## TaCoRh (space group C2/m), -1% biaxial strain in the (001) plane
r2SCAN results
cell length a: 8.137 Å
lattice parameter b: 3.825 Å
cell parameter along the c axis: 5.378 Å
theoretical density: 13.95 g cm⁻³
mean nearest-neighbor separation: 2.555 Å
distance from rhodium to the closest atom in its first coordination shell: 2.622 Å

## TaFePtPd (space group I-4m2)
r2SCAN results
cell length a: 3.856 Å
cell parameter along the c axis: 7.958 Å
theoretical density: 15.11 g cm⁻³
mean nearest-neighbor separation: 2.727 Å
distance from iron to the closest atom in its first coordination shell: 2.727 Å
distance from Fe to its farthest first-shell neighbor: 2.770 Å

## Mg2ZnO3 (space group C2/m)
r2SCAN results
cell length a: 5.180 Å
lattice parameter b: 8.968 Å
cell parameter along the c axis: 5.172 Å
theoretical density: 4.752 g cm⁻³
mean nearest-neighbor separation: 2.100 Å
∠(a, c) of the conventional cell: 109.5 deg

## NiAu (space group R-3m)
r2SCAN results
cell length a: 2.816 Å
cell parameter along the c axis: 12.65 Å
theoretical density: 14.66 g cm⁻³
mean nearest-neighbor separation: 2.663 Å
average distance from Ni to its 12 nearest neighbors: 2.739 Å

## Cu2CdIn2Se5 (space group Cm)
r2SCAN results
cell length a: 21.65 Å
lattice parameter b: 4.161 Å
cell parameter along the c axis: 5.856 Å
theoretical density: 5.648 g cm⁻³
mean nearest-neighbor separation: 2.477 Å
∠(a, c) of the conventional cell: 105.6 deg

## NiCoO2 (space group R-3m), under biaxial strain of +2.4% in the (0001) plane
r2SCAN results
cell length a: 2.857 Å
cell parameter along the c axis: 16.56 Å
theoretical density: 6.365 g cm⁻³
mean nearest-neighbor separation: 1.830 Å
distance from oxygen to the closest atom in its first coordination shell: 1.805 Å
distance from O to its farthest first-shell neighbor: 1.906 Å

## cubic perovskite BaMoO3
r2SCAN results
cell length a: 4.039 Å
theoretical density: 7.090 g cm⁻³
mean nearest-neighbor separation: 2.187 Å
experiment: a = 4.04 Å (perovskite type), density 7.08 g/cm³ (cubic perovskite, theoretical density)

## rock-salt CsF (space group Fm-3m)
r2SCAN results
cell length a: 6.014 Å
theoretical density: 4.640 g cm⁻³
mean nearest-neighbor separation: 3.007 Å
average distance from F to its 6 nearest neighbors: 3.007 Å
experiment: a = 6.01 Å (rock-salt, 298 K), density 4.65 g/cm³

## hafnium oxide (space group C2/m)
HSE06 results
cell length a: 6.095 Å
lattice parameter b: 8.858 Å
cell parameter along the c axis: 5.690 Å
theoretical density: 7.996 g cm⁻³
mean nearest-neighbor separation: 2.049 Å
∠(a, c) of the conventional cell: 121.4 deg
experiment: HfO2 (phase not stated): density 10.108 g/cm³ (X-ray diffraction)

## VPt (space group P4/mmm), under biaxial strain of -2% in the (001) plane
r2SCAN results
cell length a: 2.631 Å
cell parameter along the c axis: 3.941 Å
theoretical density: 14.98 g cm⁻³
mean nearest-neighbor separation: 2.631 Å
distance from platinum to the closest atom in its first coordination shell: 2.631 Å
distance from Pt to its farthest first-shell neighbor: 2.710 Å
experiment: unstrained VPt (P4/mmm): a = 2.694, c = 3.88 Å (diffraction)

## BaMgIn3 (space group I-4m2), under biaxial strain of +0.5% in the (001) plane
r2SCAN results
cell length a: 4.863 Å
cell parameter along the c axis: 12.57 Å
theoretical density: 5.656 g cm⁻³
mean nearest-neighbor separation: 3.082 Å
distance from barium to the closest atom in its first coordination shell: 3.726 Å
distance from Ba to its farthest first-shell neighbor: 3.973 Å

## B19 TiAu
r2SCAN results
cell length a: 4.607 Å
lattice parameter b: 2.961 Å
cell parameter along the c axis: 4.941 Å
theoretical density: 12.06 g cm⁻³
mean nearest-neighbor separation: 2.831 Å
distance from titanium to the closest atom in its first coordination shell: 2.831 Å
experiment: a = 4.622, b = 2.914, c = 4.897 Å (orthorhombic Pmma, 5 K, neutron powder diffraction, on the paper's own axes)

## Al3As2Sb (space group Imm2)
r2SCAN results
cell length a: 4.133 Å
lattice parameter b: 12.40 Å
cell parameter along the c axis: 5.839 Å
theoretical density: 3.913 g cm⁻³
mean nearest-neighbor separation: 2.492 Å
distance from antimony to the closest atom in its first coordination shell: 2.628 Å

## LaScP2 (space group R-3m)
r2SCAN results
cell length a: 4.038 Å
cell parameter along the c axis: 19.67 Å
theoretical density: 4.410 g cm⁻³
mean nearest-neighbor separation: 2.800 Å

## Si4C3Ge (space group I-42m), at 2.5 GPa
HSE06 results
cell length a: 4.636 Å
cell parameter along the c axis: 9.152 Å
theoretical density: 3.732 g cm⁻³
mean nearest-neighbor separation: 1.954 Å
distance from germanium to the closest atom in its first coordination shell: 2.230 Å
distance from Ge to its farthest first-shell neighbor: 2.230 Å

## Ge2Si3C3 (space group Pm)
r2SCAN results
cell length a: 4.788 Å
lattice parameter b: 3.137 Å
cell parameter along the c axis: 6.931 Å
theoretical density: 4.235 g cm⁻³
mean nearest-neighbor separation: 1.866 Å
∠(a, c) of the conventional cell: 90.59 deg